We ran LDA on Pb(Al) in rhombohedral ordered Ga₀.₅Al₀.₅As₀.₅Sb₀.₅ (space group R3m) (1 in 7) (remark: doubtful: it includes the strain energy of another functional's geometry) and found that its substitutional energy is 1.4 eV.
When a (112̄0)-oriented hexagonal MoSiC₂ surface (space group P6₃mc) (4.7 Å film) is calculated with PBE, the WF is 4.7 eV.
We ran PET-OMat-S (machine-learned potential) on Sb(Sn) (next to 3 Ge and 1 Si) in trigonal Sn₂SiGe₃ (space group P3m1) (1 in 8) and found that its substitutional energy is 0.3 eV.
We ran optB88-vdW on a (0001)-oriented alpha-zirconium surface (space group P6₃/mmc) (15.4 Å film) and found that its electronic DOS in a window of about ±0.2 eV centered on the Fermi energy is 1.282 states/eV per atom.
When tetragonal IrCoTi₂Sb₂ (space group P4̄m2) is calculated with PET-OMat-S (machine-learned potential), the volume is 18 A^3/atom.
When rhombohedral ordered Mg₀.₅Cd₀.₅GeO₃ (space group R3) is calculated with PBEsol, the ΔEf is -1.9 eV atom⁻¹.
We ran r2SCAN on wurtzite InN (space group P63mc) (remark: doubtful: so small a gap may close between the k-points) and found that its theoretical band gap is 0.1 eV. In the lab, it shows a band gap of 0.69 eV.
When the (100) surface of YNbO4 (space group P21) (10.2 Å film) is calculated with rSCAN, the electron affinity χ is 4.1 eV.
We ran PBE on a (101̄0)-oriented wurtzite gallium antimonide surface (15.2 Å film) and found that its ionization energy is 4.5 eV. Experiment gives GaSb (F-43m) an ionisation energy of 4.71 eV (photothreshold).
We ran PBE on V(Y)⁰ in orthorhombic NbYSi₄ (space group Amm2) (30-atom cell, from the pure elements) (remark: doubtful: it includes the strain energy of another functional's geometry) and found that its E_f is 3.5 eV.
When Sr(Ca) in infinite-layer CuCaO₂ (1 in 8) is calculated with MACE-MPA-0 (machine-learned potential), the substitutional energy is 0.4 eV.
We ran HSE06@PBE on a (100)-oriented t-zirconia surface (7.2 Å film) and found that its ionization energy is 7.1 eV.
When a sheet of α-SnSe (space group Pnma) (3 layers) is calculated with HSE06@PBE, the theoretical band gap is 1.2 eV. In the lab, SnSe (alpha phase, Pnma) shows a band gap of 1.4 eV (few layers, film, 6 layers, 4.2 K, scanning tunneling spectroscopy).
When Zr(Ta) in monoclinic Mo₂WTa (space group P2/m) (25% Zr) is calculated with LDA (VWN), the electronic DOS in a window of about ±0.4 eV centered on the Fermi energy is 0.512 states/eV per atom.
We ran PBEsol on a (100)-oriented monoclinic MgLi₄ surface (space group C2/m) (20.5 Å film) and found that its E_surf is 0.6 J/m2.
We ran SevenNet-l3i5 (machine-learned potential) on a neutral H interstitial in graphite (C) (space group P63/mmc) (36-atom cell, from the pure elements) (remark: doubtful: it includes the strain energy of another functional's geometry) and found that its E_f is 1.1 eV.